Q: What does DFT-r2SCAN give for InGa4P4Sb in Imm2 (+2% biaxial strain in the (001) plane)?
A: The cell volume per atom is 23.2 Å³ per atom.

Q: What does SevenNet-0 (machine-learned potential) give for Li$_2$SnTe$_3$ in Cc?
A: The cell volume per atom is 32.7 Å³ per atom.

Task: estimate the DFT-r2SCAN result for Hf$_3$SnO$_8$ in P$\bar{4}$m2.
Answer: cell volume per atom 11.1 Å³ per atom

Q: What does PET-OMat-S (machine-learned potential) give for Mn$_2$FePtNi$_2$ in P3m1?
A: The cell volume per atom is 12.7 Å³ per atom.

Task: estimate the BEEF-vdW result for Sn8Si7C in R3m (at 4 GPa).
Answer: cell volume per atom 25.2 Å³ per atom

Q: What does DFT-PBEsol give for Ca$_2$Cu$_6$P$_5$ in I4/mmm (biaxially strained by -2.4% in the (001) plane)?
A: The cell volume per atom is 14.3 Å³ per atom.

Q: What does PET-OMat-S (machine-learned potential) give for Ti$_4$NiAg in P4/mmm (biaxially strained by +1% in the (110) plane)?
A: The cell volume per atom is 16.2 Å³ per atom.

When C34H44 (P-1) is measured, the volume is 8.63 Å³/atom (223 K, diffraction).
Task: estimate the r2SCAN+rVV10 result for C$_{34}$H$_{44}$ in P$\bar{1}$ (remark: doubtful: the cell isn't fully relaxed).
Answer: cell volume per atom 8.1 Å³ per atom

Experiment gives PbVO3 (P4mm) a volume of 13.45 Å³/atom (90 K, diffraction).
Task: estimate the r2SCAN+rVV10 result for PbVO$_3$ in P4/mmm.
Answer: cell volume per atom 11.4 Å³ per atom

In the lab, CrGa (R-3m) shows a volume of 13.78 Å³/atom (diffraction).
Task: estimate the SevenNet-0 (machine-learned potential) result for CrGa in I-4m2.
Answer: cell volume per atom 14.9 Å³ per atom

As measured, C12H12Br4CuN2 (P-1) at ambient pressure has a volume of 12.62 Å³/atom (120 K, diffraction).
Q: What does rVV10 give for C12H12Br4CuN2 in P-1 (at 2 GPa)?
A: The cell volume per atom is 11.2 Å³ per atom.

Q: What does DFT-r2SCAN give for Ga$_2$NP in Pmn2$_1$?
A: The cell volume per atom is 15.4 Å³ per atom.

Q: What does SCAN+rVV10 give for GaBiS$_4$ in Cmmm?
A: The cell volume per atom is 22.8 Å³ per atom.

Task: estimate the DFT-r2SCAN result for CsRbAg$_6$Te$_4$ in C2/m (under uniaxial strain of +0.8% in the [001] direction).
Answer: cell volume per atom 38.0 Å³ per atom

Q: What does DFT-r2SCAN give for Be$_2$Zn$_3$S$_3$Te$_2$ in R3m?
A: The cell volume per atom is 21.0 Å³ per atom.

Task: estimate the rMS-RPBEl result for CoIrNi$_4$Zn$_2$C$_2$ in I4/mmm.
Answer: cell volume per atom 10.9 Å³ per atom